1. Na3Nb3O6(BO3)2 (space group P-62m, #189): r2SCAN with independent particles and HSE06's gap high-frequency dielectric constant ε∞ in the independent-particle approximation 3.93, Abbe number 20.0, α at λ = 589 nm 0.00 per μm
2. 1T-SnSe2 (space group P-3m1): r2SCAN+rVV10 with independent particles and r2SCAN+rVV10's gap high-frequency dielectric constant ε∞ in the independent-particle approximation 10.22, polarization-dependent absorption edge shift 0.04 eV; vs expt.: electronic permittivity 10.7 (in the basal plane)
3. BaYCuS3 (space group Cmcm): an independent-particle absorption spectrum (r2SCAN, shifted to HSE06's gap) high-frequency dielectric constant ε∞ in the independent-particle approximation 5.77, long-wavelength birefringence in the independent-particle approximation 0.074, n(0) (IPA) 2.40, polarization-dependent absorption edge shift 0.47 eV, calculated absorption onset relative to the band gap 0.64 eV
4. MgCl2 (space group P-31m, #162), gap: HSE06, wavelength: 589, thickness: 500: r2SCAN with independent particles and HSE06's gap high-frequency dielectric constant ε∞ in the independent-particle approximation 3.04
5. Tl2PoI6 (space group Fm-3m, #225): r2SCAN+rVV10 with independent particles and r2SCAN+rVV10's gap high-frequency dielectric constant ε∞ in the independent-particle approximation 7.46, polarization-dependent absorption edge shift 0.00 eV
6. CdP2 (space group Pna21, #33): r2SCAN with independent particles and r2SCAN's gap high-frequency dielectric constant ε∞ in the independent-particle approximation 9.20, polarization-dependent absorption edge shift 0.01 eV; vs expt.: CdP2 (tetragonal): electronic permittivity 7.7 (single crystal, along c, 300 K, infrared reflectivity oscillator fit)
7. NaBaSb (space group P-62m, #189): r2SCAN+rVV10 with independent particles and G0W0's gap high-frequency dielectric constant ε∞ in the independent-particle approximation 7.65, polarization-dependent absorption edge shift 0.35 eV, theoretical maximum solar cell efficiency for a film 500 nm thick 26.0 %, α at λ = 1064 nm 0.00 per μm
8. ZrSn (space group F-43m, #216): r2SCAN+rVV10 with independent particles and G0W0's gap high-frequency dielectric constant ε∞ in the independent-particle approximation 19.54, polarization-dependent absorption edge shift 0.00 eV, theoretical maximum solar cell efficiency for a film 500 nm thick 15.1 %, α at λ = 1064 nm 10.65 per μm
9. GaAlSe2 (space group R3m), gap: HSE06, wavelength: 589, thickness: 500: r2SCAN with independent particles and HSE06's gap high-frequency dielectric constant ε∞ in the independent-particle approximation 6.75
10. Cs2KLuF6 (space group Fm-3m, #225), gap: HSE06, wavelength: 589, thickness: 500: r2SCAN with independent particles and HSE06's gap high-frequency dielectric constant ε∞ in the independent-particle approximation 2.14
11. K2CuGaP2 (space group Pnma, #62): r2SCAN+rVV10 with independent particles and HSE06's gap high-frequency dielectric constant ε∞ in the independent-particle approximation 8.42, polarization-dependent absorption edge shift 0.57 eV, theoretical maximum solar cell efficiency for a film 500 nm thick 14.1 %, α at λ = 589 nm 16.04 per μm
12. BaTi2SnO6 (space group R3m, #160): r2SCAN with independent particles and HSE06's gap high-frequency dielectric constant ε∞ in the independent-particle approximation 5.66, Abbe number 13.0, polarization-dependent absorption edge shift 0.08 eV, theoretical maximum solar cell efficiency for a film 500 nm thick 5.4 %, α at λ = 589 nm 0.00 per μm
13. CsNbS2 (space group P63/mmc): r2SCAN+rVV10 with independent particles and HSE06's gap high-frequency dielectric constant ε∞ in the independent-particle approximation 11.36, polarization-dependent absorption edge shift 0.20 eV, theoretical maximum solar cell efficiency for a film 500 nm thick 10.1 %, α at λ = 589 nm 35.72 per μm
14. LuCdCCl (space group P-3m1, #164): r2SCAN+D4 with independent particles and r2SCAN+D4's gap high-frequency dielectric constant ε∞ in the independent-particle approximation 7.73, polarization-dependent absorption edge shift 0.22 eV
15. K3Nb3O6(BO3)2 (space group P31m, #157): r2SCAN with independent particles and HSE06's gap high-frequency dielectric constant ε∞ in the independent-particle approximation 3.88, Abbe number 23.4, polarization-dependent absorption edge shift 0.02 eV, α at λ = 589 nm 0.00 per μm
16. Ba2NI (space group R-3m): an independent-particle absorption spectrum (r2SCAN+rVV10, shifted to HSE06's gap) high-frequency dielectric constant ε∞ in the independent-particle approximation 5.28, long-wavelength birefringence in the independent-particle approximation 0.019, n(0) (IPA) 2.30, polarization-dependent absorption edge shift 0.26 eV, calculated absorption onset relative to the band gap 0.54 eV
17. RbCdAs (space group P4/nmm): r2SCAN+rVV10 with independent particles and r2SCAN+rVV10's gap high-frequency dielectric constant ε∞ in the independent-particle approximation 9.49, polarization-dependent absorption edge shift 0.62 eV
18. MgIn2SnP4 (space group P-42m, #111): r2SCAN+rVV10 with independent particles and r2SCAN+rVV10's gap high-frequency dielectric constant ε∞ in the independent-particle approximation 9.45, polarization-dependent absorption edge shift 0.03 eV
19. orthorhombic As2O5: an independent-particle absorption spectrum (r2SCAN+rVV10, shifted to HSE06's gap) high-frequency dielectric constant ε∞ in the independent-particle approximation 3.29, long-wavelength birefringence in the independent-particle approximation 0.027, n(0) (IPA) 1.81, Abbe number 42.2, polarization-dependent absorption edge shift 0.19 eV, calculated absorption onset relative to the band gap 0.77 eV
20. Sn(NH2)I (space group Immm, #71): r2SCAN with independent particles and optB86b-vdW's gap high-frequency dielectric constant ε∞ in the independent-particle approximation 7.49, polarization-dependent absorption edge shift 1.58 eV
21. Na2CuAs (space group Cmcm, #63): r2SCAN+rVV10 with independent particles and HSE06's gap high-frequency dielectric constant ε∞ in the independent-particle approximation 9.06, polarization-dependent absorption edge shift 0.49 eV, theoretical maximum solar cell efficiency for a film 500 nm thick 25.3 %, α at λ = 589 nm 28.27 per μm
22. CaIn2S4 (space group P-3m1, #164), gap: own, wavelength: 589, thickness: 500: r2SCAN with independent particles and LDA's gap high-frequency dielectric constant ε∞ in the independent-particle approximation 6.38
23. SrAlSiH (space group P-3m1, #164): an independent-particle absorption spectrum (r2SCAN+D3, shifted to HSE06's gap) high-frequency dielectric constant ε∞ in the independent-particle approximation 12.16, α at λ = 1310 nm 3.52 per μm, polarization-dependent absorption edge shift 0.01 eV, calculated absorption onset relative to the band gap 0.14 eV
24. Ca2C3 (space group C2/m): an independent-particle absorption spectrum (r2SCAN, shifted to HSE06's gap) high-frequency dielectric constant ε∞ in the independent-particle approximation 7.13, long-wavelength birefringence in the independent-particle approximation 1.187, n(0) (IPA) 2.67, polarization-dependent absorption edge shift 0.44 eV, calculated absorption onset relative to the band gap 0.23 eV